Calculated properties

Compound	Symmetry	Case	Method	Volume [Å³/atom]	lab value
Nb3Rh intermetallic	Pm-3n	[110] axis strained uniaxially by +1%	r²SCAN+SOC	17.1	unstrained Nb3Rh (Pm-3n): volume = 16.73 Å³/atom (diffraction)